Formula & Space group & Case & Functional & Remark & Result & experiment \\
\hline
ordered MgS$_{0.5}$Te$_{0.5}$ & R3m, rhombohedral & - & GGA-PBEsol & - & V/N 28 A^3/atom & - \\
HgInSe & P-6m2, hexagonal & - & MACE-MPA-0 (machine-learned potential) & - & G$_{VRH}$ 6.02 GPa; E$_{Hill}$ 15.90 GPa; elastic modulus C$_{11}$ 35.26 GPa; elastic modulus C$_{12}$ 13.49 GPa; elastic modulus C$_{13}$ 5.54 GPa; elastic modulus C$_{33}$ 20.89 GPa & - \\
Fr2GeCl4 & I4/mmm & - & PET-MAD-S 1.6 (machine-learned potential) & - & V/N 34 A^3/atom & - \\
YAuSi & P6$_3$mc, hexagonal & - & LDA & doubtful: it relaxed to a cell whose proportions differ from the given one's by over 8% & E$_{form}$ -0.9 eV per atom & - \\
ZnAl$_2$GeN$_4$ & I-42m, tetragonal & - & GGA-PBEsol & - & V/N 11 A^3/atom & - \\
Hg$_4$LaCd & P4/mmm, tetragonal & on the lattice of Mg4LaCd & OFR2 & - & density of states within about 0.2 eV of the Fermi energy 0.463 states/eV per atom & - \\
NbRuIrCo & Pmmm, orthorhombic & - & r²SCAN & - & density of states within about 0.2 eV of the Fermi energy 0.761 states/eV per atom; ⟨v$_F$⟩ 4.302 10⁵ m/s; direction-averaged Drude plasma frequency 5.743 eV; direction-averaged resistivity scaling figure of merit (ρ$_{0λ}$) 7.679 10⁻¹⁶ Ω m² & - \\
CdMg4S2Se3 & R3m & - & PET-OMAD-S (machine-learned potential) & without LO-TO splitting & highest-frequency Γ mode without LO–TO splitting 373 1/cm & - \\
Sr3AsBr3 & Pm-3m & - & GGA-PBEsol & - & bulk modulus B$_0$ 33 GPa & - \\
NbRh$_7$ & Fm-3m, cubic & - & r²SCAN & - & V/N 14 A^3/atom & - \\
Cu$_2$In$_2$Sn & P-3m1, trigonal & on the lattice of Rh2In2Sn & GGA-PBEsol & - & density of states within about 0.2 eV of the Fermi energy 0.340 states/eV per atom; direction-averaged Drude plasma frequency 7.611 eV; unscreened plasma energy in the basal plane 7.815 eV; c-axis unscreened plasma energy 7.187 eV; direction-averaged resistivity scaling figure of merit (ρ$_{0λ}$) 9.415 10⁻¹⁶ Ω m²; in-plane ρλ product 8.954 10⁻¹⁶ Ω m² & - \\
CoNi4 & Immm & - & HSE06 & - & calculated electronic band gap 0.0 eV & - \\
LaPb$_2$ & I4$_1$/amd, tetragonal & - & HSE06 & - & calculated electronic band gap 0.0 eV & - \\
Zr$_2$PdNi$_3$In$_2$ & P-4m2, tetragonal & - & r²SCAN & - & electron-phonon resistivity at 300 K 68 μΩ cm & - \\
LiCu3TiTe4 & P-43m & - & rSCAN & - & calculated direct gap E$_g$,dir 1.521 eV & - \\
WGe$_2$ & I4/mmm, tetragonal & +1.5% uniaxial strain along [100] & GGA-PBEsol & - & lowest zone-center optical phonon frequency (negative if imaginary) 165.8 1/cm & - \\
ScNiSn & F-43m, cubic & - & MACE-MPA-0 (machine-learned potential) & without LO-TO splitting & highest-frequency Γ mode without LO–TO splitting 195 1/cm & - \\
K$_2$BaMo$_2$O$_8$ & R-3m, rhombohedral & - & GGA-PBEsol & - & electron band mass 2.40 m0 & - \\
LaHSe2 & P21/m & on the lattice of LaHS2 & HSE12s & - & calculated electronic band gap 2.3 eV & - \\
BaCaSiBi & Pmmm, orthorhombic & - & HSE06 & - & density of states within about 0.2 eV of the Fermi energy 0.396 states/eV per atom; ⟨v$_F$⟩ 8.728 10⁵ m/s & - \\
LaNi & R-3m, rhombohedral & - & MS-PBEl & - & calculated electronic band gap 0.0 eV & LaNi (Cmcm): band gap = 0 eV (a metal, no gap) \\
SrCaAuAg & Amm2 & - & GGA-PBEsol & - & lowest zone-center optical phonon frequency (negative if imaginary) 69.85 1/cm; λ 0.254; electronic MFP λ$_e$ (T = 300 K) 11.79 nm & - \\
TiMnGa$_2$ & P4/mmm, tetragonal & - & MACE-MPA-0 (machine-learned potential) & - & V/N 15 A^3/atom & - \\
WRu$_4$Al$_3$ & I4/mmm, tetragonal & -0.75% uniaxial strain along [100] & HSE06 & - & lowest zone-center optical phonon frequency (negative if imaginary) 145.0 1/cm & - \\
Hf$_3$NbCN$_3$ & Pmmm, orthorhombic & - & r2SCAN+SOC & - & E$_{form}$ -1.5 eV per atom & - \\
InYCu4 & F-43m & - & r²SCAN & - & E$_{form}$ -0.3 eV per atom & - \\
Fe3PbSn2 & P6/mmm & - & PBEsol+DMFT & not the ground state & maximum PM-phase persistent d-shell moment 1.447 μ_B; maximum instantaneous local moment of a d shell 2.122 μ_B; quasiparticle mass renormalisation 3.540 & - \\
ZrMn$_2$ & I4/mmm, tetragonal & - & SCAN & - & V/N 14 A^3/atom & - \\
CaAuSb & P6$_3$mc, hexagonal & - & GGA-PBEsol & - & lowest zone-center optical phonon frequency (negative if imaginary) 51.27 1/cm & - \\
rock-salt CaTe & - & +1.5% biaxial strain in the (110) plane & OFR2 & - & V/N 32 A^3/atom & unstrained CaTe (Fm-3m): volume = 31.93 Å³/atom (diffraction) \\
In2GaP2Sb & I-4m2 & - & r²SCAN & - & electron band mass 0.05 m0 & - \\
WSSe & R3m, rhombohedral & at 6 GPa & DD-RSH-CAM & - & calculated direct gap E$_g$,dir 2.346 eV & WSSe (alloy, P63/mmc): optical gap = 1.77 eV (1 layer, micro-photoluminescence peak) \\